r2SCAN+rVV10 run on SnGeBi4Te8 (C2/m) finished: atomic volume = 33 Å³/atom
PET-MAD-S 1.6 (machine-learned potential) run on WAlO4 (P21/c) finished: atomic volume = 10 Å³/atom; vs measured: WAlO4 (C2/m): volume = 9.78 Å³/atom (diffraction)